| Crystal | Space group | System | expt. | Functional | Remark | Result |
|---|---|---|---|---|---|---|
| CaSi₄O₄ | #141 | - | - | MACE-MPA-0 (machine-learned potential) | - | formation energy -1.3 eV per atom |
| Rb₂PdSSe | #8 | - | - | r²SCAN | - | energy relative to the Imm2 order -0.257 meV/atom |
| Zr₃S₄Te₂ | #12 | - | - | rVV10 | - | lowest optical phonon at the zone centre (negative if imaginary) 54.86 cm⁻¹ |
| Rh₃NiAl₆ | #38 | at 8 GPa | - | HSE06 | - | computed band gap 0.0 eV |
| AgGa₂S₃Br | #8 | - | - | r²SCAN | doubtful | hole mass (harmonic mean over directions) 1.156 m_e |
| Li₂Ga₂SiS₆ | #9 | - | - | HSE06 | - | computed smallest direct gap 3.659 eV; hole mass (harmonic mean over directions) 0.907 m_e |
| Cs₂NiIClBr₂ | #6 | cell parameters taken from Cs₂PtIClBr₂ | - | r²SCAN | - | bulk modulus 9 GPa |
| PbZnTe₂ | #160 | +2% (0001) biaxial strain, out-of-plane dimension fixed | - | SG4 | - | computed smallest direct gap 0.756 eV |
| Mg₄Au₃Ga | #166 | - | - | r2SCAN+D3(BJ) | - | computed band gap 0.0 eV |
| Co₂SSe | #122 | - | - | LDA | - | density of states within about 0.2 eV of the Fermi level 0.997 states/eV per atom |
| Mg₆GaAl | #123 | - | - | r²SCAN | - | elastic constant C33 77.45 GPa; Poisson's ratio (Hill average) 0.269; longitudinal speed of sound in a polycrystal 5.819 km/s; transverse speed of sound in a polycrystal 3.274 km/s; elastic Debye temperature 397.8 K |
| KCd₄Bi₃ | #123 | - | - | GGA-PBEsol | - | bulk modulus 29 GPa |
| HfPd₂In | #123 | -1.5% [100] uniaxial strain | - | r2SCAN+SOC | - | density of states within about 0.2 eV of the Fermi level 0.454 states/eV per atom; mean Fermi velocity 4.511 10⁵ m/s; energy relative to the unstrained cell 1.139 meV/atom; uniaxial stress, positive in tension -1.253 GPa |
| W₃GaC₂ | #194 | - | - | LDA | - | density of states within about 0.4 eV of the Fermi level 0.588 states/eV per atom |
| TiPt4S3Se7 | P3m1 | - | - | rev-vdW-DF2 | - | density of states within about 0.4 eV of the Fermi level 0.301 states/eV per atom |
| BeNa₂F₄ | #121 | - | BeNa2F4 (P21/c): volume = 12.51 Å³/atom (diffraction) | r²SCAN | doubtful | volume 12 Å³ per atom |
| Al₂Zr₂TeSe | #99 | under biaxial strain of -1% in the (110) plane | - | PET-OMat-S (machine-learned potential) | - | volume 22 Å³ per atom |
| Hg₂RhAl₃ | #166 | at 10 GPa | - | GGA-PBEsol | - | elastic constant C33 333.2 GPa; elastic constant C44 55.18 GPa; Poisson's ratio (Hill average) 0.356; longitudinal speed of sound in a polycrystal 4.575 km/s; transverse speed of sound in a polycrystal 2.163 km/s; elastic Debye temperature 288.1 K |
| InAl₅SbAs₅ | #156 | - | - | HSE06 | - | onset of strong absorption (10 per μm) 3.189 eV; reflectance at 589 nm 27.40 %; refractive index at 589 nm 3.196; extinction coefficient at 589 nm 0.038; refractive index at 193 nm 1.665; extinction coefficient at 193 nm 2.795 |
| Hf₄SnS₄Se₆ | #156 | +2% [1-100] uniaxial strain | - | LDA | - | computed band gap 0.3 eV |
| In₂GaS | #63 | under biaxial strain of -1% in the (010) plane | - | r²SCAN | - | density of states within about 0.2 eV of the Fermi level 0.342 states/eV per atom; mean in-plane stress, positive in tension -0.996 GPa |
| Hf6IrGa2 | P-62m | at 8 GPa | - | TPSS | - | density of states within about 0.2 eV of the Fermi level 0.954 states/eV per atom |
| Cs₃Au₂I | #12 | Immm-type ordering | - | r²SCAN | - | volume 52 Å³ per atom |
| Fe₃Co | #71 | under biaxial strain of +3% in the (010) plane | unstrained Fe0.75Co0.25 (alloy, Im-3m): saturation moment per atom = 2.45 μB (magnetization) | GGA-PBEsol | - | magnetic moment 2.4 μB per atom |